Simulation summary

r2SCAN+D3(BJ)-ATM gives tetragonal ordered Mg₀.₅Hg₀.₅Te (P4̄m2) a theoretical widest band gap in the vicinity of the Fermi level of 1.040 eV and a theoretical HOMO-LUMO gap of 1.040 eV. hybrid DFT (HSE06) predicts that neutral As_P (next to 4 Al) in monoclinic ordered In₀.₁₂₅Al₀.₈₇₅P₀.₂₅As₀.₇₅ (Pm) (calculated in a cell of 32 atoms) has a theoretical widest band gap in the vicinity of the Fermi level of 2.062 eV and a theoretical HOMO-LUMO gap of 2.062 eV. hybrid DFT (HSE06) gives monoclinic lanthanum gold oxide (LaAuO₃) (P2₁/m) a theoretical widest band gap in the vicinity of the Fermi level of 3.343 eV and a theoretical HOMO-LUMO gap of 3.343 eV. r2SCAN0 gives As_O (2-fold site) in orthorhombic CuSiO₃ (Pmma) (1 out of 24) (remark: not the ground state; doubtful: the run may have ended in a false, metastable or unconverged electronic or spin state) a theoretical widest band gap in the vicinity of the Fermi level of 3.159 eV, a theoretical HOMO-LUMO gap of 3.159 eV, a net magnetic moment of the simulation cell (spin only) of 3 Bohr magnetons and a largest on-site spin moment of 0.835 Bohr magnetons. As measured, undoped CuSiO3 (dehydrated dioptase, R-3) has a band gap of 3.52 eV (powder, 300 K, UV-VIS reflectance).